Compound  Symmetry  Case  Functional  Result  expt.
Mn₅Si₃  P6₃/mcm, No. 193  -  DFT-PBEsol  a-axis lattice constant 6.661 angstrom; unit-cell edge length c 4.526 angstrom  a = 6.898, c = 4.802 Å (hexagonal D8_8)
Sr₃SiO  Imma, No. 74  -  DFT-PBEsol  a-axis lattice constant 7.050 angstrom; b 9.990 angstrom; unit-cell edge length c 7.091 angstrom; mass density 4.082 g/cm^3; mean NN distance 2.647 angstrom; average distance from O to its 6 nearest neighbors 2.527 angstrom  -
Mg₂Ag₃Cd₃  P-6m2, No. 187  substitutional Ga impurity at the Cd site (GaCd), substitution level 1/9  DFT-r2SCAN  a-axis lattice constant 6.034 angstrom; unit-cell edge length c 4.743 angstrom; doped-site bond distance d_avg, averaged over the 12 nearest neighbours 2.961 angstrom; ΔV/V (per-atom volumes) -0.807 %  -
CrIn₂Se₄  Imma, No. 74  -  DFT-r2SCAN  a-axis lattice constant 7.954 angstrom; b 8.081 angstrom; unit-cell edge length c 11.04 angstrom  -
TiW₂NbSe₈  P-6m2, No. 187  substitutional Mo impurity at the W site (MoW), substitution level 1/8  r²SCAN+rVV10  a-axis lattice constant 3.384 angstrom; unit-cell edge length c 25.94 angstrom; doped-site bond distance d_avg, averaged over the 6 nearest neighbours 2.549 angstrom; ΔV/V (per-atom volumes) 0.023 %  -
SnSSe  I212121  As substituting for Se, 10% As  DFT-HSE06  a-axis lattice constant 5.984 angstrom; b 6.229 angstrom; unit-cell edge length c 10.16 angstrom; doped-site bond distance d_avg, averaged over the 2 nearest neighbours 2.623 angstrom; ΔV/V (per-atom volumes) -0.642 %  -
Heusler TiCo₂Al  -  substitutional Re impurity at the Ti site (ReTi), substitution level 1/8  DFT-r2SCAN  a-axis lattice constant 5.808 angstrom; doped-site bond distance d_avg, averaged over the 8 nearest neighbours 2.498 angstrom; ΔV/V (per-atom volumes) 0.478 %  -
YScIn₂N₄  I-4m2, No. 119  -  DFT-r2SCAN  a-axis lattice constant 4.733 angstrom; unit-cell edge length c 9.242 angstrom; mass density 6.731 g/cm^3; mean NN distance 2.279 angstrom; min. internuclear distance 2.237 angstrom  -
SrHfPd₂  P4/mmm, No. 123  -  DFT-r2SCAN  a-axis lattice constant 3.405 angstrom; unit-cell edge length c 7.473 angstrom; mass density 9.180 g/cm^3; mean NN distance 2.932 angstrom; min. internuclear distance 2.796 angstrom  -
MgAg2GeS4  I-4  Ga substituting for Ge, 1 in 5  DFT-r2SCAN  a-axis lattice constant 5.747 angstrom; unit-cell edge length c 10.82 angstrom; doped-site bond distance d_avg, averaged over the 4 nearest neighbours 2.277 angstrom; ΔV/V (per-atom volumes) -0.110 %  -
rutile GeO2  P42/mnm  -  DFT-r2SCAN  a-axis lattice constant 4.414 angstrom; unit-cell edge length c 2.878 angstrom  a = 4.394, c = 2.852 Å (rutile)
Sc₅Co₄Ni  P4/mmm, No. 123  -  DFT-r2SCAN  a-axis lattice constant 3.143 angstrom; unit-cell edge length c 15.68 angstrom  -
CsKZn₂Sb₂  C2/m, No. 12  -  DFT-r2SCAN  a-axis lattice constant 7.874 angstrom; b 4.549 angstrom; unit-cell edge length c 11.35 angstrom; mass density 4.462 g/cm^3; mean NN distance 3.035 angstrom; average distance from Sb to its 3 nearest neighbors 2.626 angstrom  -
InAl₃AsSb₃  Pm, No. 6  -  DFT-HSE06  a-axis lattice constant 7.519 angstrom; b 4.335 angstrom; unit-cell edge length c 7.546 angstrom; mass density 4.553 g/cm^3; mean NN distance 2.598 angstrom; average distance from As to its 4 nearest neighbors 2.575 angstrom  -
HgNO₃I  Pnma, No. 62  -  r²SCAN+D3(BJ)  a-axis lattice constant 7.343 angstrom; b 5.287 angstrom; unit-cell edge length c 12.57 angstrom  -
Fe₁₃Ge₃  Pm-3m, No. 221  substitutional Cd impurity at the Ge site (CdGe), substitution level 1/6  DFT-r2SCAN  a-axis lattice constant 5.808 angstrom; doped-site bond distance d_avg, averaged over the 8 nearest neighbours 2.587 angstrom; ΔV/V (per-atom volumes) 2.177 %  -
Al  I4/mmm, No. 139  Ru on a lattice site (RuAl), x_Ru = 6.25%  DFT-r2SCAN  a-axis lattice constant 2.795 angstrom; unit-cell edge length c 3.953 angstrom; doped-site bond distance d_avg, averaged over the 12 nearest neighbours 2.759 angstrom; ΔV/V (per-atom volumes) -2.933 %  -
Rh₃CuAl₂  P4/mmm, No. 123  -  DFT-r2SCAN  a-axis lattice constant 2.967 angstrom; unit-cell edge length c 8.877 angstrom  -
Pt₂ZnGa₂  P-3m1, No. 164  substitutional Ag impurity at the Zn site (AgZn), substitution level 1/6  DFT-r2SCAN  a-axis lattice constant 4.258 angstrom; unit-cell edge length c 5.201 angstrom; doped-site bond distance d_avg, averaged over the 6 nearest neighbours 2.729 angstrom; ΔV/V (per-atom volumes) 1.080 %  -
NbNiB  P-62m, No. 189  substitutional Co impurity at the Ni site (CoNi), substitution level 1/9  DFT-r2SCAN  a-axis lattice constant 5.891 angstrom; unit-cell edge length c 3.295 angstrom; doped-site bond distance d_avg, averaged over the 12 nearest neighbours 2.484 angstrom; ΔV/V (per-atom volumes) 0.062 %  -
Ti₃MoRh  Cmcm, No. 63  -  DFT-r2SCAN  a-axis lattice constant 4.412 angstrom; b 15.74 angstrom; unit-cell edge length c 4.438 angstrom; mass density 7.381 g/cm^3; mean NN distance 2.653 angstrom; min. internuclear distance 2.630 angstrom  -
Ga₂AlN₃  Pm, No. 6  -  DFT-r2SCAN  a-axis lattice constant 5.455 angstrom; b 3.151 angstrom; unit-cell edge length c 7.716 angstrom  -
MoRh3Al2  P4/mmm  -  DFT-r2SCAN  a-axis lattice constant 2.868 angstrom; unit-cell edge length c 9.938 angstrom; mass density 9.318 g/cm^3; mean NN distance 2.585 angstrom; min. internuclear distance 2.549 angstrom  -
BaInP  P4/nmm  -  DFT-r2SCAN  a-axis lattice constant 4.595 angstrom; unit-cell edge length c 9.491 angstrom; mass density 4.692 g/cm^3; mean NN distance 2.724 angstrom; min. internuclear distance 2.460 angstrom  -
RbAg₃Se₂  P-3m1, No. 164  substitutional Cl impurity at the Se site (ClSe), substitution level 1/12  DFT-HSE06  a-axis lattice constant 5.957 angstrom; unit-cell edge length c 6.591 angstrom; doped-site bond distance d_avg, averaged over the 3 nearest neighbours 2.873 angstrom; ΔV/V (per-atom volumes) 0.436 %  -
TiSnS₂Se₂  P3m1, No. 156  -  r²SCAN+D3(BJ)  a-axis lattice constant 3.621 angstrom; unit-cell edge length c 24.12 angstrom  -
zircon-type LuVO₄  I4₁/amd, No. 141  -  DFT-HSE06  a-axis lattice constant 7.052 angstrom; unit-cell edge length c 6.223 angstrom; mass density 6.222 g/cm^3; mean NN distance 1.793 angstrom; average distance from V to its 4 nearest neighbors 1.698 angstrom  a = 7, c = 6.21 Å (ZrSiO4 type), density = 6.23 g/cm³ (zircon type)
LaYbS3  Cmcm  -  DFT-r2SCAN  a-axis lattice constant 3.963 angstrom; b 12.73 angstrom; unit-cell edge length c 9.524 angstrom  a = 3.924, b = 12.632, c = 9.514 Å (diffraction, on the paper's own axes)
Ti₂ZnAl  P4/mmm, No. 123  -  DFT-r2SCAN  a-axis lattice constant 2.812 angstrom; unit-cell edge length c 7.882 angstrom  -
tetragonal SrTiO₃  I4/mcm, No. 140  substitutional Re impurity at the Ti site (ReTi), substitution level 1/8  DFT-r2SCAN  a-axis lattice constant 5.531 angstrom; unit-cell edge length c 7.842 angstrom; doped-site bond distance d_avg, averaged over the 6 nearest neighbours 1.978 angstrom; ΔV/V (per-atom volumes) 0.651 %  -
Mg₃YRhNi₇  Cm, No. 8  substitutional Ca impurity at the Mg site (CaMg) (next to 1 Mg, 9 Ni, 3 Rh and 3 Y), substitution level 1/9  DFT-r2SCAN  a-axis lattice constant 8.396 angstrom; b 4.848 angstrom; unit-cell edge length c 8.666 angstrom; doped-site bond distance d_avg, averaged over the 16 nearest neighbours 2.991 angstrom; ΔV/V (per-atom volumes) 1.163 %  -
NiCu5Al2  P4/mmm  -  DFT-r2SCAN  a-axis lattice constant 3.565 angstrom; unit-cell edge length c 7.457 angstrom  -